Computed values

PET-MAD-S 1.6 (machine-learned potential) predicts that Ni3Si (Pm-3m) (+1.6% uniaxial strain along [111], other dimensions held) has an energy relative to the unstrained cell of 3.236 meV/atom and a uniaxial stress, positive in tension of 6.120 GPa. In the lab, HfB2 (P6/mmm) shows a bulk modulus of 210 GPa (298 K, derived from measured Young's and shear moduli; common value for TiB2, ZrB2 and HfB2). PET-OMAD-S (machine-learned potential) gives hexagonal hafnium diboride a bulk modulus of 226 GPa. r2SCAN predicts that RbLuS2 (R-3m) has an electron effective mass of 0.51 electron masses. When NbAs2 (C2/m) is measured, the volume is 18.01 Å³/atom (295 K, diffraction). rev-vdW-DF2 gives NbAs2 (niobium diarsenide) (C2/m) a volume of 18.5 Å³ per atom.